First-principles data

Within HSE06 hybrid DFT, BO5V3 (P2_12_12) is found to have an average volume per atom of 9.8 Å3/atom.
HfN3Ti2 (P6_3/mmc) was studied in r2SCAN meta-GGA, where its average volume per atom equals 10.2 Å3/atom.
Within r2SCAN meta-GGA, Cu5F2Na5O6 (P2_1/m) is found to have an average volume per atom of 11.6 Å3/atom.
Within r2SCAN+rVV10, Mg2Sc7InTiTe14Se2 (R3m) is found to have an average volume per atom of 30.3 Å3/atom.
Within r2SCAN+rVV10, BN (boron nitride) (R3m) is found to have an average volume per atom of 5.9 Å3/atom. Experiment gives BN (F-43m) a volume of 5.91 Å³/atom (diffraction).
Within r2SCAN meta-GGA, Cu3TaSe2S2 (Cmm2) is found to have an average volume per atom of 21.7 Å3/atom.
BiRbTe2Y2 (P-3m1) was studied in r2SCAN+rVV10, where its average volume per atom equals 34.9 Å3/atom.
AgLiSe (F-43m) was studied in r2SCAN meta-GGA, where its average volume per atom equals 20.1 Å3/atom.
KLa5O2Th2 (C2/m) was studied in r2SCAN+rVV10, where its average volume per atom equals 28.4 Å3/atom.
CaI6K4 (R-3c) was studied in r2SCAN meta-GGA, where its average volume per atom equals 43.2 Å3/atom.
Within r2SCAN meta-GGA, B72Mg35Th (P6/mmm) is found to have an average volume per atom of 9.7 Å3/atom.
C2Cd2I4O3S (P1) was studied in r2SCAN meta-GGA, where its average volume per atom equals 30.6 Å3/atom.